Q: What does SevenNet-l3i5 (machine-learned potential) give for PdPtH6 (R-3, #148)?
A: The lowest optical phonon at the zone centre (negative if imaginary) is -432.0 cm⁻¹.

Task: estimate the LDA result for SrSnS2 (R-3m, #166) (remark: without LO-TO splitting).
Answer: highest zone-center phonon 245 cm-1

Q: What does LDA give for CdSiBi2 (I-42d, #122) (-1% uniaxial strain parallel to [100])?
A: The energy relative to the unstrained cell is 0.381 meV/atom and the uniaxial stress, positive in tension is -0.370 GPa.

Q: What does PBEsol give for stishovite (SiO2) (P42/mnm)?
A: The shear modulus (Hill average) is 211.2 GPa, the Young's modulus (Hill average) is 511.2 GPa, the elastic constant C11 is 424.4 GPa, the elastic constant C12 is 200.3 GPa, the elastic constant C13 is 184.4 GPa and the elastic constant C33 is 716.3 GPa.
When SiO2 (P42/mnm) is measured, the shear modulus is 217 GPa (stishovite), the Young's modulus is 536.2 GPa (single crystal, Hill average of measured single-crystal constants), the C11 is 453 GPa (stishovite (rutile structure), 298 K), the C12 is 211 GPa (stishovite (rutile structure), 298 K), the C13 is 203 GPa (stishovite (rutile structure), 298 K) and the C33 is 776 GPa (stishovite (rutile structure), 298 K).